Calculated properties

[mBEEF] CsAuS3 (C2/c): formation energy = -0.63 eV per atom
[r2SCAN] NaPtPS4 (I4/mcm), at 0.5 gigapascals: theoretical band gap = 1.69 eV
[rev-vdW-DF2] Cu2ZnSnSe2S2 (Cmm2): volume = 21.8 Å³ per atom
[M06-2X] ordered HgSe0.25Te0.75 (R3m): theoretical band gap = 1.90 eV
[SevenNet-0 (machine-learned potential)] BaCuZnIn (R3m): volume = 26.6 Å³ per atom
[HSE06] beta-cristobalite SiO2 (I-42d): theoretical band gap = 7.69 eV; vs experiment: SiO2 (hexagonal, P3121): band gap = 8.9 eV (direct)
[LDA] α-Ti (P6_3/mmc): volume = 16.1 Å³ per atom; vs experiment: volume = 17.64 Å³/atom (diffraction)
[r2SCAN] YCuTe2O8 (P-1), in the unit cell of YCuW2O8 (remark: without LO-TO splitting): highest zone-center phonon = 787 cm⁻¹
[r2SCAN] ZnSiO3 (C2/m): volume = 9.4 Å³ per atom; vs experiment: ZnSiO3 (C2/c): volume = 11.05 Å³/atom (diffraction)
[PBEsol] CdO (R3m), uniaxially strained by +2% along [0001]: energy relative to the unstrained cell = 1.194 meV/atom, uniaxial stress, positive in tension = 1.265 GPa
[TPSS] BaPdO3 (R-3), in the unit cell of CaPdO3: theoretical smallest direct gap = 0.888 eV
[HSE06] Li2TlPO4 (I-42m): volume = 12.6 Å³ per atom
[r2SCAN] ZrCu2Al (P6_3/mmc): formation energy = -0.40 eV per atom
[PBEsol] Cs5CuO2Te (P4/mmm), at 1 gigapascals (remark: doubtful): mean electronic relative permittivity = 3.975, long-wavelength refractive index (mean over directions) = 1.994
[r2SCAN] K2Li4LaAcAs4 (C2/m), +0.5% biaxial strain parallel to (001): lowest optical phonon at the zone centre (negative if imaginary) = 68.25 cm⁻¹, mean electronic relative permittivity = 7.705, long-wavelength refractive index (mean over directions) = 2.776
[PBEsol] Ga5PAs2Sb2 (R3m) (remark: without LO-TO splitting): highest zone-center phonon = 339 cm⁻¹